DFT results

crystal  space group  case  functional  remark  result  experiment
Ti2PtPdGa2  P-6m2, hexagonal  -  HSE06 hybrid DFT  -  density of states within about 0.2 eV of the Fermi level 0.429 states/eV per atom  -
Pd6NiBi  P4/mmm  +2% uniaxial strain along [001], other dimensions held  r2SCAN meta-GGA  doubtful  orbital moment of the most magnetic element 0.063 μB; energy relative to the unstrained cell 3.332 meV/atom; uniaxial stress, positive in tension 3.398 GPa  -
TiWAlC  P-3m1, trigonal  -  r2SCAN meta-GGA  -  volume 13.4 Å³ per atom  -
SnO  I4/m  +2.4% biaxial strain in the (100) plane  rev-vdW-DF2  doubtful  mean electron mass 0.46 electron masses  -
Rb2PbCl4  C2/m, monoclinic  -  mTASK  -  calculated band gap 5.26 eV  -
CuAg3  Pm-3m, cubic  -  r2SCAN meta-GGA  -  mean Fermi velocity 10.47 10⁵ m/s  -
ScSb  P4/mmm, tetragonal  -  DFT (PBEsol)  -  volume 22.5 Å³ per atom  ScSb (Fm-3m): volume 24.87 Å³/atom (diffraction)
SrZnBiSb  I4/mmm, tetragonal  -  DFT-LDA  -  volume 26.8 Å³ per atom  -